Formula; Space group; Case; observed; Functional; Remark; Result
CoCrF6; R-3; -; -; r2SCAN+rVV10; doubtful: the run may have ended in a false, metastable or unconverged electronic or spin state; "near-Fermi-level density of states (DOS, window half-width ≈ 0.2 eV) 0.631 states/eV per atom; spin polarization near the Fermi level -100 %"
NiFeP; P-62m; constrained to the FeNiAs lattice; -; BEEF-vdW; -; net magnetic moment μ 0.79 μB per atom
Ni3Co4Cu; C2/m; -; -; r2SCAN meta-GGA; -; average volume per atom 10.8 Å³/atom
ZnPdY2O6; R-3; -; -; r2SCAN meta-GGA; -; electron band mass 2.22 m_e
AgZr2Hf; P4/mmm; biaxial ε_∥ = +1%, (110) plane; -; r2SCAN meta-GGA; -; relative change in the (110) interplanar spacing -1.212 %
orthorhombic dinickel silicide; -; -2.25% (100) biaxial strain, out-of-plane dimension fixed; -; PET-MAD-S 1.6 (machine-learned potential); -; "elastic strain energy 16.19 meV atom⁻¹; ⟨σ_∥⟩ (tension positive) -11.66 GPa"
CdMgTeSe; P4/mmm; -; -; DFT (PBEsol); -; "near-Fermi-level density of states (DOS, window half-width ≈ 0.2 eV) 0.160 states/eV per atom; mean carrier speed at the Fermi energy 4.215 10⁵ m/s"
MnRh; Pmma; -; -; r2SCAN meta-GGA; "not the ground state; doubtful"; "near-Fermi-level density of states (DOS, window half-width ≈ 0.2 eV) 0.907 states/eV per atom; mean carrier speed at the Fermi energy 3.598 10⁵ m/s"
Al2NAs; R-3m; -; -; r2SCAN meta-GGA; -; near-Fermi-level density of states (DOS, window half-width ≈ 0.2 eV) 0.300 states/eV per atom
Ti4CdAu; Pmmn; -; -; DFT (PBEsol); -; "a-axis lattice constant 2.901 Å; lattice parameter b 12.12 Å; c-axis length 5.801 Å; D_calc 8.156 g/cm³; nearest-neighbor distance averaged over all atoms 2.823 Å"
HfZnO3; Amm2; -; -; WC; -; E_form -2.32 eV atom⁻¹
ordered GaTe0.5S0.5; P4/mmm; -; -; DFT (PBEsol); -; "near-Fermi-level density of states (DOS, window half-width ≈ 0.2 eV) 0.339 states/eV per atom; mean carrier speed at the Fermi energy 9.068 10⁵ m/s"
Bi2AuS3F; P2_1/m; -; -; LDA (VWN); -; computed band gap 0.00 eV
NiTa8C4S8; R-3m; -; -; DFT (PBEsol); -; net magnetic moment μ 0.03 μB per atom
C6Al2Cl10N2S4; P-1; -1% [001] uniaxial strain; -; DD-r2SCANH; -; computed E_g (direct) 2.504 eV
Li4OBr2; I4/mmm; +2% (110) biaxial strain, out-of-plane dimension fixed; -; r2SCAN meta-GGA; -; electron band mass 0.45 m_e
FeNbTa; Fmmm; -; -; r2SCAN-L; -; near-Fermi-level density of states (DOS, window half-width ≈ 0.2 eV) 1.045 states/eV per atom
Mn6Mo2CrSi3; C2/m; -; -; SevenNet-l3i5 (machine-learned potential); -; lowest optical phonon frequency at Γ (imaginary shown as negative) 74.45 cm^-1
Cs2Rb2HgSb2; R-3m; on the lattice of Cs2K2HgSb2; -; HSE06 hybrid DFT; -; computed E_g (direct) 1.477 eV
SrLaZn2Si2; P-3m1; +2.25% biaxial strain in the (0001) plane, other dimensions held; -; DFT-LDA; -; near-Fermi-level density of states (DOS, window half-width ≈ 0.2 eV) 0.436 states/eV per atom
PdOF3; C2/m; -; -; DFT-LDA; -; near-Fermi-level density of states (DOS, window half-width ≈ 0.2 eV) 0.872 states/eV per atom
NaLiSO4; I-4; -; NaLiSO4 (trigonal 3m, P31c): refractive index 1.495 (along c); HSE06+BSE; -; "binding energy of the first direct exciton 2.075 eV; BSE refractive index at 589 nm 1.522"
Y2CoTiO6; R-3; -; -; DFT (PBEsol); doubtful; net magnetic moment μ 0.30 μB per atom
AlFeMn2; Fm-3m; -; -; DFT (PBEsol); not the ground state; "D_calc 6.597 g/cm³; nearest-neighbor distance averaged over all atoms 2.507 Å; a-axis lattice constant 5.789 Å; mean distance d_avg of the 8 nearest atoms from the Mn site 2.507 Å"
Mo4Au3O12; Im-3; +2% biaxial strain in the (001) plane; -; HSE06 hybrid DFT; -; near-Fermi-level density of states (DOS, window half-width ≈ 0.4 eV) 0.214 states/eV per atom
Na2TlBr3; Immm; -; -; mBEEF; -; E_form -1.54 eV atom⁻¹
ordered WS0.75Se1.25; Pm; +1.6% (001) biaxial strain, out-of-plane dimension fixed; -; r2SCAN+D3(BJ); -; "reciprocal of the direction-averaged inverse hole effective mass 0.701 m_e; elastic strain energy 7.952 meV atom⁻¹; ⟨σ_∥⟩ (tension positive) 4.055 GPa"
nickel disilicide (NiSi2); Fm-3m; biaxial ε_∥ = +0.75%, (001) plane; unstrained NiSi2 (Fm-3m): volume 13.17 Å³/atom (diffraction); SevenNet-l3i5 (machine-learned potential); -; average volume per atom 13.4 Å³/atom
ordered As2S1.5Te1.5; -; 2D sheet, both in-plane lattice constants changed by +1.5%; -; DFT (PBEsol); -; "nearest-neighbor distance averaged over all atoms 2.536 Å; thickness between the outermost atoms 6.648 Å; shortest center-to-vertex distance in the As coordination polyhedron 2.331 Å; d_max from As to its first coordination shell 3.261 Å"
Ti6CrSb2; Amm2; at 9 GPa; -; PET-OMAD-S (machine-learned potential); -; average volume per atom 16.0 Å³/atom
RuMn4Nb5; P4/mmm; biaxial ε_∥ = +1%, (001) plane; -; r2SCAN meta-GGA; -; "a-axis lattice constant 3.101 Å; c-axis length 15.31 Å; D_calc 8.858 g/cm³; nearest-neighbor distance averaged over all atoms 2.656 Å; shortest center-to-vertex distance in the Mn coordination polyhedron 2.633 Å; d_max from Mn to its first coordination shell 2.684 Å"
Ru2CoY2; Immm; -; -; DFT (PBEsol); -; E_form -0.18 eV atom⁻¹